DFT-PBEsol run on Mo₂WS₅Se (space group P3m1, trigonal) (remark: doubtful: it includes the strain energy of another functional's geometry) finished: heat of formation = -0.96 eV/atom
PET-OMat-S (machine-learned potential) run on ZnPd2Al4 (space group Cmmm) finished: heat of formation = -0.47 eV/atom
MS-B86bl run on FeCrB₂ (space group Amm2, orthorhombic) finished: heat of formation = -0.37 eV/atom
vdW-DF2 run on ordered Mg₀.₅Zn₀.₅Y (space group P4/mmm, tetragonal) finished: DOS near EF (about ±0.2 eV) = 1.238 states/eV per atom, average electron speed at the Fermi level = 2.173 10⁵ m/s, G_Hill = 21.35 GPa, polycrystalline Young's modulus (Hill) = 55.48 GPa, elastic constant C11 = 66.08 GPa, elastic constant C12 = 36.10 GPa
DFT (LDA) run on NiIrW₂ (space group Pmm2, orthorhombic) finished: V/N = 13.7 A^3/atom
DFT-r2SCAN run on B19 PtV (space group Pmma, orthorhombic) finished: longest Pt bond length in the first coordination shell = 2.785 Å
DFT-HSE06 run on GaAlS₃ (space group Cc, monoclinic) (remark: doubtful: it includes the strain energy of another functional's geometry) finished: enthalpy of mixing ΔH_mix from the Cc end members Ga₂S₃ and Al₂S₃ = 2.037 meV atom⁻¹
HSE06+D3 run on C₃IN (space group P2₁/m, monoclinic) finished: frequency of the lowest Γ-point optical mode (negative values denote imaginary frequencies) = 21.91 1/cm
DFT-PBEsol run on ordered PbGe₁.₅Si₁.₅ (space group Amm2, orthorhombic) finished: V/N = 25.5 A^3/atom
DFT-PBEsol run on AgRaSF (space group P4/nmm, tetragonal) finished: V/N = 21.4 A^3/atom
DFT-PBEsol run on ordered InP₀.₂Sb₀.₈ (space group R3m, rhombohedral), +1.5% equibiaxial strain in (0001) finished: frequency of the lowest Γ-point optical mode (negative values denote imaginary frequencies) = 25.57 1/cm
DFT-PBEsol run on CdGaSbS (space group R3m) finished: frequency of the lowest Γ-point optical mode (negative values denote imaginary frequencies) = 42.97 1/cm
DFT (LDA) run on cubic sodium antimonide (space group Fm-3m, cubic), +0.5% [001] uniaxial strain finished: V/N = 24.4 A^3/atom [lab value: unstrained Na3Sb (P63/mmc): volume 29.48 Å³/atom (diffraction)]
DFT-HSE06 run on LaAgCuAl3 (space group P-6m2), on the lattice of LaAgCuZn3 finished: theoretical Eg = 0.00 eV
AM05 run on Ag₃YGe (space group P4mm, tetragonal) finished: heat of formation = -0.25 eV/atom
DFT-HSE06 run on Be₄CsP₃ (space group P4/mmm, tetragonal), -1% [100] uniaxial strain finished: theoretical Eg = 1.41 eV
PET-OMat-S (machine-learned potential) run on GaAl3P3Sb (space group Amm2) finished: frequency of the lowest Γ-point optical mode (negative values denote imaginary frequencies) = 48.42 1/cm
DFT-PBEsol run on cadmium cyanamide (space group I-42d, tetragonal) (remark: without LO-TO splitting) finished: highest-frequency Γ mode without LO–TO splitting = 2061 1/cm
SevenNet-l3i5 (machine-learned potential) run on CuRhMg₄ (space group P4/mmm, tetragonal) finished: heat of formation = -0.25 eV/atom
DFT-r2SCAN run on Sr₂Ba₄Se₃Te₃ (space group P-1, triclinic) finished: heat of formation = -2.21 eV/atom
r2SCAN+rVV10 run on Zr3N2 (space group R3m) finished: DOS near EF (about ±0.2 eV) = 0.689 states/eV per atom
vdW-DF-cx run on ordered Sn₀.₅Ge₀.₅Se (space group Cm, monoclinic) finished: heat of formation = -0.41 eV/atom
SOGGA run on Ti4ZnInP2 (space group P-6m2) finished: V/N = 16.7 A^3/atom
MACE-MPA-0 (machine-learned potential) run on TaLaBa₂O₆ (space group R-3, rhombohedral), uniaxial [1-100] strain of +2.4%, laterally clamped finished: frequency of the lowest Γ-point optical mode (negative values denote imaginary frequencies) = 43.95 1/cm
DFT-PBEsol run on Cr₄Ti₄C₃N (space group I4mm, tetragonal) finished: V/N = 10.5 A^3/atom
DFT-PBEsol run on In2PBi (space group I-42d) (remark: without LO-TO splitting) finished: highest-frequency Γ mode without LO–TO splitting = 300 1/cm
mTASK run on In₃Ca₃S₃ICl₂ (space group Cm, monoclinic) finished: hole eff. mass (directional harmonic avg.) = 0.922 m_0
DFT-r2SCAN run on ZrSrN₂ (space group R-3m, rhombohedral), +3.6% biaxial strain in (0001), no Poisson relaxation finished: strain energy per atom = 44.14 meV atom⁻¹, average in-plane normal stress (+ tensile, − compressive) = 12.68 GPa
r2SCAN+SOC run on Ba₂GeSe₄ (space group Ama2, orthorhombic), -0.8% equibiaxial strain in (001) finished: theoretical Eg = 2.10 eV
SCAN run on vanadium diantimonide (space group I4/mcm, tetragonal), using the FeSb₂ cell parameters finished: theoretical Eg = 0.00 eV
DFT-PBEsol run on InPd₃ (space group Pm-3m, cubic), uniaxial [001] strain of +2%, laterally clamped finished: DOS near EF (about ±0.2 eV) = 0.842 states/eV per atom, average electron speed at the Fermi level = 3.449 10⁵ m/s, strain energy per atom = 3.717 meV atom⁻¹, stress along the uniaxial loading direction (positive for tension) = 3.786 GPa
DFT-HSE06 run on TaCs₃S₂Se₂ (space group Fmm2, orthorhombic), +2% biaxial strain in (001), no Poisson relaxation finished: nearest-neighbor distance averaged over all atoms = 2.789 Å, shortest bond length from S to its first coordination sphere = 2.254 Å, longest S bond length in the first coordination shell = 2.254 Å